DFT results

Task: estimate the PBEsol result for AuMn$_{2}$TiO$_{4}$ (Pmmm, no. 47).
Answer: magnetic moment 1.17 μB per atom

Q: What does PET-OMat-S (machine-learned potential) give for α-HgS?
A: The cell volume per atom is 27.7 Å³ per atom.
In experiments on it, the volume is 23.55 Å³/atom (diffraction).